Simulation summary

When VNb2Mn3 (space group P4/mmm) (on the lattice of TaNb2Mn3) is calculated with MS-PBEl, the density of states N(E) averaged over approximately E_F ± 0.2 eV is 0.334 states/eV per atom.

When Cu2Se3Si (space group Imm2) is calculated with SevenNet-l3i5 (machine-learned potential) (remark: without LO-TO splitting), the top zone-centre optical mode is 403 1/cm.

We ran OFR2 on Cd2CuGaSe4 (space group I-4) and found that its calculated VBM–CBM gap is 0.3 eV.

We ran MACE-MPA-0+D3(BJ) (machine-learned potential) on Cd2GeP4Sn (space group I-4) (biaxially strained by +1.2% in the (100) plane) (remark: without LO-TO splitting) and found that its top zone-centre optical mode is 338 1/cm.

We ran DFT-PBEsol on Cd5S4Te2Zn (space group P3m1) (remark: without LO-TO splitting) and found that its top zone-centre optical mode is 307 1/cm.

We ran SevenNet-l3i5+D3(BJ) (machine-learned potential) on Al2NP (space group Pmc21) (uniaxially strained by -4.5% along [010]) and found that its strain-induced change in total energy is 9.625 meV per atom and its σ (uniaxial, tension positive) is -4.791 GPa.

When As2Mg2Y (space group P-3m1) is calculated with DFT (LDA), the lowest optical-branch frequency at the BZ center (negative for an imaginary mode) is 129.5 1/cm.

When GeP (C2/m) is measured, the band gap is 0.9 eV. When GeP (germanium phosphide) (space group R3m) is calculated with DFT-HSE06 (remark: doubtful), the calculated minimum vertical band gap is 1.719 eV.